Computed values

[DFT-LDA] SnAg₂Cd (Fm3̄m), at 12 GPa (remark: doubtful): average band velocity magnitude at EF = 10.00 10⁵ m/s
[DFT (PBEsol)] CoTe (P6₃/mmc), at 2 GPa: density of states within about 0.2 eV of the Fermi energy = 0.715 states/eV per atom, average band velocity magnitude at EF = 3.858 10⁵ m/s
[PET-OMat-S (machine-learned potential)] Al₂InGaTeSe₃, two-dimensional crystal, both in-plane lattice constants changed by +1%: energy relative to the unstrained structure = 1.569 meV/atom, avg. in-plane σ2D (tension > 0) = 0.731 N/m
[DFT (PBEsol)] PbRuO3 (Pm-3m): density of states within about 0.2 eV of the Fermi energy = 0.648 states/eV per atom, spin polarisation in the vicinity of the Fermi level = -0.35 %, largest local magnetic moment (spin contribution) = 0.831 μ_B
[r2SCAN meta-GGA] Sc₂AlInN₄ (Imma): calculated band gap = 1.08 eV
[r2SCAN+rVV10] hexagonal BN, under biaxial strain of +1.5% in the (0001) plane, other dimensions fixed: energy relative to the unstrained structure = 13.21 meV/atom, average in-plane normal stress (+ tensile, − compressive) = 15.81 GPa
[DFT-LDA] BiSbTe₃, two-dimensional crystal, both in-plane lattice constants changed by +1.6%: electron affinity (EA) = 4.81 eV
[DFT (PBEsol)] cubic BAs (F-43m): average ε∞ = 9.869, directionally averaged long-wavelength refractive index = 3.142, linear birefringence (e-ray index minus o-ray index) = 0.000 [measured: refractive index = 3.04 (at 908 nm, Fabry-Perot interference)]